Calculations on SnGaCo (F-43m) with PBEsol yield a volume of 16.7 Å³/atom.
With r2SCAN, we obtain for IrRuNbMg (F-43m) a bulk modulus of 222 GPa.
Calculations on Fe2Y2CSi2 (C2/m) with PBEsol yield a lowest optical phonon at the zone centre (negative if imaginary) of 148.5 cm⁻¹.
With mBEEF, we obtain for Pd4ZrMg3 (P4/mmm) a volume of 16.2 Å³/atom.
Calculations on ScY2Al (P4/mmm) with LDA (remark: doubtful: it includes the strain energy of another functional's geometry) yield a formation energy of -0.16 eV/atom.
With SevenNet-l3i5 (machine-learned potential), we obtain for Al5Co (I4/mcm) a lowest optical phonon at the zone centre (negative if imaginary) of 104.4 cm⁻¹.
Calculations on rock-salt NaF (Fm-3m) (+3% biaxial strain in the (111) plane) with PET-OMat-S+D3(BJ) (machine-learned potential) yield an energy relative to the unstrained cell of 6.001 meV/atom and a mean in-plane stress, positive in tension of 2.589 GPa.
With PBEsol, we obtain for MgTl2SiSe4 (I-42m) (on the lattice of MgTl2SiTe4) (remark: without LO-TO splitting) a highest zone-center phonon of 390 cm-1.
With HSE06, we obtain for Sc2InGaO6 (P-3m1) a lowest optical phonon at the zone centre (negative if imaginary) of 63.39 cm⁻¹.
With HSE06, we obtain for NiYB2 (Amm2) a density of states within about 0.2 eV of the Fermi level of 0.353 states/eV per atom and a mean Fermi velocity of 3.977 10⁵ m/s.
With LDA, we obtain for SnMg4Ge (P4/mmm) a volume of 22.6 Å³/atom.
Calculations on ZnTe (P6422) with DD-r2SCANH yield a calculated smallest direct gap of 1.381 eV. As measured, ZnTe (F-43m) has a band gap of 2.39 eV (2 K).
Calculations on GaBa (R-3m) (+3% [11-20] uniaxial strain, lateral dimensions fixed) with r2SCAN yield an energy relative to the unstrained cell of 5.814 meV/atom and a uniaxial stress, positive in tension of 1.582 GPa.
With HSE06, we obtain for PtSr2H4 (I4/mmm) ((001) plane strained biaxially by +1%) a strain normal to the (001) plane of -0.526 %.
Calculations on Cu2SiTe2S (Cm) with HSE06 yield a volume of 23.1 Å³/atom.
Calculations on CuPdTiY (F-43m) with HSE06 (remark: without LO-TO splitting) yield a highest zone-center phonon of 196 cm-1.
With HSE06, we obtain for Al2GaInSb2As2 (Cm) (uniaxial strain ∥ [010]: +1.2%) a calculated band gap of 0.93 eV.
Calculations on ZnPb4S4Se (R3m) with AM05 yield a calculated smallest direct gap of 1.315 eV.
With r2SCAN, we obtain for Zn2AcPN4 (I-42m) a static dielectric constant of 16.2.
Calculations on CaLi4N2 (I4_1/amd) with vdW-DF2 yield a calculated smallest direct gap of 1.690 eV.
With PBEsol, we obtain for A15 niobium-three-tin (Pm-3n) (uniaxial strain ∥ [111]: -1%) a volume of 18.2 Å³/atom. When unstrained Nb3Sn (Pm-3n) is measured, the volume is 18.64 Å³/atom (diffraction).
Calculations on ZnPbSSe (P6_3mc) with M05-2X yield a calculated band gap of 3.67 eV.
Calculations on hafnium(IV) oxide (Pca2_1) (biaxially strained by -3% in the (001) plane, cell otherwise fixed) with LDA yield a calculated band gap of 4.45 eV. Experiment gives unstrained HfO2 (monoclinic, P21/c) a band gap of 5.7 eV.
With PBEsol, we obtain for Pb2RuNaO6 (R3) a formation energy of -1.15 eV/atom.